| Crystal | Symmetry | System | experiment | Theory | Remark | Result |
|---|---|---|---|---|---|---|
| GaAlAsSb | R3m | -1% [0001] uniaxial strain | - | PBEsol | without LO-TO splitting | ω<sub>max</sub>(Γ) 324 cm⁻¹ |
| Pb<sub>2</sub>SSe | P3m1 | - | - | PBEsol | - | directionally averaged hole effective mass (harmonic mean) 0.258 mₑ; single-crystal elastic constant C11 55.17 GPa; single-crystal elastic constant C12 57.39 GPa; single-crystal elastic constant C13 10.43 GPa; single-crystal elastic constant C33 72.37 GPa |
| Mg<sub>6</sub>S<sub>4</sub>SeTe | P3m1 | - | - | MACE-MPA-0 (machine-learned potential) | - | cell volume per atom 26 Å³ per atom |
| lithium zinc nitride | P-43m | - | - | PBE | - | birefringence Δn (n<sub>e</sub> − n<sub>o</sub>) 0.000 |
| Sn2Si2CGe3 | R3m | - | - | SCAN | - | cell volume per atom 22 Å³ per atom |
| AuGaAlP3 | P3m1, #156 | - | - | PET-OMat-S (machine-learned potential) | - | lowest optical-branch frequency at the BZ center (negative for an imaginary mode) 56.71 cm⁻¹ |
| rhombohedral aluminum carbide | - | ε<sub>biax</sub> = +1.5% in the (0001) plane | unstrained Al4C3 (R-3m): volume = 11.42 Å³/atom (diffraction) | CHGNet 0.3.0 (machine-learned potential) | - | cell volume per atom 12 Å³ per atom |
| TiO2 | P3221 | +1.6% uniaxial strain along [1-100], other dimensions held | unstrained TiO2 (anatase, I41/amd): band gap = 3.2 eV | PBEsol | - | theoretical band gap 3.3 eV |
| RbLiIBr | R3m | - | - | SevenNet-l3i5+D3(BJ) (machine-learned potential) | - | single-crystal elastic constant C11 14.95 GPa; single-crystal elastic constant C12 20.31 GPa; single-crystal elastic constant C13 12.39 GPa; single-crystal elastic constant C33 33.13 GPa; single-crystal elastic constant C44 8.60 GPa |
| Li<sub>2</sub>TaAsO<sub>6</sub> | R3 | - | - | TPSS | - | directionally averaged hole effective mass (harmonic mean) 2.333 mₑ |
| lithium cobalt arsenide (LiCoAs) | P4/nmm | - | - | PBE | - | cell volume per atom 14 Å³ per atom |
| CuCr2O4 | Fd-3m | - | CuCr2O4 (I41/amd): volume = 10.10 Å³/atom (293 K, diffraction) | SevenNet-0 (machine-learned potential) | - | cell volume per atom 11 Å³ per atom |
| barium zirconium titanium oxide (Ba<sub>3</sub>ZrTi<sub>2</sub>O<sub>9</sub>) | P4/mmm | ε<sub>biax</sub> = -1% in the (001) plane | - | PBEsol | - | cell volume per atom 13 Å³ per atom |
| tungsten molybdenum nitride (WMoN<sub>2</sub>) | P-3m1 | ε<sub>biax</sub> = -0.5% in the (0001) plane | - | PBEsol | - | lattice constant a 2.817 angstrom; unit-cell edge length c 5.715 angstrom; ρ 13.01 g/cm³; average nearest-neighbour interatomic distance 2.163 angstrom; shortest N–neighbor distance in the first coordination shell 2.161 angstrom; longest N bond length in the first coordination shell 2.169 angstrom |
| Na3As-type sodium antimonide | - | - | - | PBEsol | without LO-TO splitting | ω<sub>max</sub>(Γ) 200 cm⁻¹ |
| GeHfO<sub>4</sub> | Cmmm | - | - | SevenNet-l3i5+D3(BJ) (machine-learned potential) | - | lowest optical-branch frequency at the BZ center (negative for an imaginary mode) 137.1 cm⁻¹ |
| ZrSi<sub>2</sub>O<sub>6</sub> | C222 | ε<sub>biax</sub> = -1.5% in the (100) plane | - | PET-OMAD-S (machine-learned potential) | - | cell volume per atom 17 Å³ per atom |
| InGaSSe | - | 2D slab, strained -0.5% along both in-plane axes | - | r2SCAN | - | average nearest-neighbour interatomic distance 2.444 angstrom; out-of-plane distance between the outermost atoms 5.186 angstrom; shortest S–neighbor distance in the first coordination shell 2.351 angstrom; longest S bond length in the first coordination shell 2.551 angstrom |
| PbSiS4 | I-4, #82 | - | - | PET-OMat-S (machine-learned potential) | doubtful: it relaxed to a cell whose proportions differ from the given one's by over 8%; without LO-TO splitting | ω<sub>max</sub>(Γ) 510 cm⁻¹ |
| niobium molybdenum boride (NbMoB<sub>4</sub>) | Pmmm | - | - | PBE | - | DOS near E<sub>F</sub> (about ±0.2 eV) 0.402 states/eV per atom |
| B2 LuAu | Pm-3m | +1% biaxial strain in the (001) plane | unstrained LuAu (CsCl type, Pm-3m): band gap = 0 eV (a metal, no gap) | PBEsol | - | theoretical band gap 0.0 eV |
| magnesium titanate | R3m | - | MgTiO3 (geikielite, R-3): band gap = 3.7 eV | r²SCAN+rVV10 | - | theoretical direct gap E<sub>g</sub>,dir 3.692 eV |
| barium tin hafnium oxide (BaSnHf<sub>2</sub>O<sub>6</sub>) | P4/mmm | - | - | PBEsol | - | lowest optical-branch frequency at the BZ center (negative for an imaginary mode) -148.6 cm⁻¹ |
| D019 Fe3Ga | P63/mmc | - | Fe3Ga (Pm-3m): volume = 12.67 Å³/atom (diffraction) | PET-OMat-S (machine-learned potential) | - | cell volume per atom 12 Å³ per atom |
| TaSbO<sub>5</sub> | Pm | - | - | LDA | doubtful | theoretical direct gap E<sub>g</sub>,dir 2.216 eV |
| magnesium zinc tungsten oxide (MgZnW<sub>2</sub>O<sub>8</sub>) | P2 | - | - | TPSS | - | theoretical band gap 3.0 eV |
| calcium silver arsenide (CaAgAs) | P-62m | ε<sub>biax</sub> = -1.6% in the (0001) plane | - | PBE | - | lowest optical-branch frequency at the BZ center (negative for an imaginary mode) 73.87 cm⁻¹ |
| Ga<sub>8</sub>Se<sub>5</sub>S<sub>3</sub> | P3m1 | ε<sub>biax</sub> = +0.5% in the (0001) plane | - | r²SCAN+D3(BJ) | - | lattice constant a 3.708 angstrom; unit-cell edge length c 31.71 angstrom; ρ 4.613 g/cm³; average nearest-neighbour interatomic distance 2.409 angstrom; shortest Se–neighbor distance in the first coordination shell 2.442 angstrom; longest Se bond length in the first coordination shell 2.443 angstrom |
| hcp cobalt | P6<sub>3</sub>/mmc | ε<sub>biax</sub> = +1% in the (0001) plane | - | MEAM (force field) | - | strain energy E<sub>s</sub> 2.488 meV per atom; average of the two in-plane principal stresses (tension taken as positive) 3.534 GPa |
| cubic sodium selenoantimonate | I-43m | ε<sub>biax</sub> = -1% in the (001) plane | unstrained Na3SbSe4 (I-43m): volume = 26.38 Å³/atom (diffraction) | MACE-MPA-0 (machine-learned potential) | - | cell volume per atom 27 Å³ per atom |
| YAlO3 | P63/mmc | on the lattice of InAlO3 | - | PBEsol | - | directionally averaged hole effective mass (harmonic mean) 1.220 mₑ |
| lithium thioindate | Pna2<sub>1</sub> | - | - | PBEsol | - | static ε<sub>r</sub> 8 |